Simulation summary

| crystal | space group | functional | volume [Å³ per atom] | experiment |
|---|---|---|---|---|
| TiNbSi2 | Immm | DFT (PBE) | 15.3 | - |
| In2SiGeO7 | Imma | DFT (PBE) | 10.4 | - |
| In3PAsSb | Cm, No. 8 | vdW-DF | 32.6 | - |
| Si5Ge2C | P-42m, No. 111 | DFT (PBEsol) | 17.7 | - |
| Pb2SeTe | R-3m | DFT-LDA | 29.8 | - |
| In3AlGa4N8 | R-3m, No. 166 | PET-OMat-S+D3(BJ) (machine-learned potential) | 10.6 | - |
| CaSiGe | R3m | PET-OMat-S (machine-learned potential) | 23.5 | - |
| InPbTe2 | R-3m | PET-OMAD-S (machine-learned potential) | 31.0 | - |
| Al2InN3 | Cmc21 | MACE-MPA-0 (machine-learned potential) | 12.1 | - |
| CdCl2 | P-3m1 | SevenNet-0+D3(BJ) (machine-learned potential) | 25.7 | CdCl2 (R-3m): volume 24.94 Å³/atom (diffraction) |
| NbMo | Pm-3m | DFT (PBE) | 16.8 | - |
| Li4SSe | R-3m | PBE+D4 | 16.4 | - |